compound & symmetry & functional & E$_{form}$ [eV atom⁻¹] & lab value \\
\hline
TiBeSi & P6$_3$/mmc & DFT-PBE & -0.5 & - \\
Li$_2$AlMoO$_4$ & P2/c & r²SCAN+U & -2.5 & - \\
LiNbO3-type MgTiO3 & R3c & DFT-r2SCAN & -3.2 & MgTiO3 (R-3): formation enthalpy = -1570 kJ/mol (298 K, Kubaschewski's thermochemical tables) \\
BeP$_2$O$_5$F$_2$ & I2$_1$3 & r²SCAN+rVV10 & -2.6 & - \\